crystal  symmetry  method  result  lab value
Ba(IO$_3$)$_2$·H$_2$O  C2/c, monoclinic  revPBE+D3  lattice constant a 13.371 Å; b-axis lattice constant 8.021 Å; length of lattice vector c 9.062 Å; β 131.25 deg  b = 7.981 Å (single crystal, 295 K, single-crystal X-ray diffraction, on the paper's own axes)
tetragonal cerium dicarbide  -  PBEsol  lattice constant a 3.706 Å; length of lattice vector c 6.252 Å  a = 3.878, c = 6.488 Å (diffraction)
L12 PbPd$_3$  -  revPBE+D3  lattice constant a 4.026 Å  a = 4.02 Å (synthetic)
Na3VB6O13  P212121  HSE06+D3  lattice constant a 7.605 Å; b-axis lattice constant 10.124 Å; length of lattice vector c 12.337 Å  a = 7.736, b = 10.188, c = 12.57 Å (273 K, diffraction, on the paper's own axes)
Pt  Fm-3m  r²SCAN+D3  lattice constant a 3.922 Å  a = 3.923 Å (face-centered cubic)
C15 Fe$_2$Gd  -  RPBE  lattice constant a 7.426 Å  a = 7.39 Å (MgCu2 type (C15), X-ray diffraction)
iridium trisilicide (IrSi$_3$)  P6$_3$mc, hexagonal  RPBE  lattice constant a 4.801 Å; length of lattice vector c 6.460 Å  a = 4.35, c = 6.63 Å (hexagonal)
lead sesquioxide (Pb$_2$O$_3$)  P2$_1$/c, monoclinic  r²SCAN+rVV10  lattice constant a 7.554 Å; b-axis lattice constant 5.647 Å; length of lattice vector c 7.818 Å; β 113.09 deg  -
chalcopyrite zinc germanium arsenide  I-42d, tetragonal  r²SCANh  lattice constant a 5.664 Å; length of lattice vector c 11.174 Å  a = 5.672, c = 11.153 Å (chalcopyrite, 298 K)
hexagonal WC  P-6m2  AM05  lattice constant a 2.893 Å; length of lattice vector c 2.823 Å  a = 2.906, c = 2.839 Å (α, hexagonal)
thallium tetrathiophosphate (Tl$_3$PS$_4$)  Pnma, orthorhombic  rev-vdW-DF2  lattice constant a 8.814 Å; b-axis lattice constant 10.830 Å; length of lattice vector c 9.049 Å  a = 8.733, b = 10.849, c = 8.959 Å (diffraction, on the paper's own axes)
rutile TiO2  P42/mnm  BEEF-vdW  lattice constant a 4.654 Å; length of lattice vector c 2.972 Å  a = 4.593 Å (rutile)
Zn2P2S6  C2/m  SCAN  lattice constant a 5.955 Å; b-axis lattice constant 10.318 Å; length of lattice vector c 6.939 Å; β 106.58 deg  a = 5.97 Å (on the paper's own axes)
LLF (LiLuF$_4$)  I4$_1$/a, tetragonal  r²SCAN0  lattice constant a 5.087 Å; length of lattice vector c 10.487 Å  a = 5.13, c = 10.55 Å
MnFe$_2$Si  Fm-3m, cubic  revTPSS  lattice constant a 5.527 Å  a = 5.663 Å (L2_1 full Heusler, 300 K, powder XRD)
Ag$_2$Lu  I4/mmm, tetragonal  B3LYP  lattice constant a 3.719 Å; length of lattice vector c 9.311 Å  a = 3.628, c = 9.113 Å (MoSi2 type)
B2 MgLa  Pm-3m, cubic  optB88-vdW  lattice constant a 3.946 Å  a = 3.965 Å (CsCl type, 298 K)
chalcopyrite CuInSe2  I-42d  LDA  lattice constant a 5.701 Å; length of lattice vector c 11.466 Å  a = 5.79, c = 11.62 Å (chalcopyrite)
half-Heusler SnPtHf  -  optB86b-vdW  lattice constant a 6.339 Å  a = 6.31 Å (diffraction)
Pr2Te4O11  C2/c  r²SCANh  lattice constant a 12.724 Å; b-axis lattice constant 5.274 Å; length of lattice vector c 16.444 Å; β 105.33 deg  -
barium manganese fluoride (BaMnF$_4$)  Cmc2$_1$, orthorhombic  PBE+U  lattice constant a 4.274 Å; b-axis lattice constant 15.543 Å; length of lattice vector c 6.069 Å  a = 4.22, b = 15.1, c = 6 Å (255 K, diffraction, on the paper's own axes)
C  Fd-3m  PBE  lattice constant a 3.572 Å  a = 3.56 Å (diamond)
Ru$_2$CeSi$_2$  I4/mmm, tetragonal  r2SCAN  lattice constant a 4.201 Å; length of lattice vector c 9.720 Å  a = 4.185, c = 9.794 Å (diffraction)
Au$_2$Ti  I4/mmm, tetragonal  PBEsol  lattice constant a 3.414 Å; length of lattice vector c 8.466 Å  a = 3.419, c = 8.514 Å (C11b)
vanadium(III) oxychloride (VOCl)  Pmmn, orthorhombic  r²SCAN+D3  lattice constant a 3.291 Å; b-axis lattice constant 3.746 Å; length of lattice vector c 7.903 Å  a = 3.77, b = 3.297, c = 7.907 Å (orthorhombic Pmmn, paramagnetic, 150 K, neutron powder diffraction, on the paper's own axes)
stephanite (Ag$_5$SbS$_4$)  -  r²SCAN+D4  lattice constant a 7.778 Å; b-axis lattice constant 12.322 Å; length of lattice vector c 8.634 Å  a = 7.833, b = 12.458, c = 8.527 Å (diffraction, on the paper's own axes)
thallium bismuth telluride (TlBiTe$_2$)  R-3m, rhombohedral  r²SCAN+rVV10  lattice constant a 4.522 Å; length of lattice vector c 23.504 Å  a = 4.526, c = 23.12 Å (X-ray diffraction)
hcp magnesium  P6$_3$/mmc, hexagonal  revTPSS  lattice constant a 3.171 Å; length of lattice vector c 5.201 Å  a = 3.209, c = 5.211 Å (hcp)
Zn3As2  P42/nmc  r²SCAN0  lattice constant a 8.321 Å; length of lattice vector c 11.721 Å  a = 8.34 Å (tP40)
B2 RhY  -  rev-vdW-DF2  lattice constant a 3.408 Å  a = 3.41 Å (CsCl type, 298 K)
alpha-CdSO4  Pmn21  PBE0  lattice constant a 6.516 Å; b-axis lattice constant 4.802 Å; length of lattice vector c 4.830 Å  a = 6.558, b = 4.698, c = 4.719 Å (diffraction, on the paper's own axes)
half-Heusler NiTiSb  -  AM05  lattice constant a 5.867 Å  a = 5.878 Å (diffraction)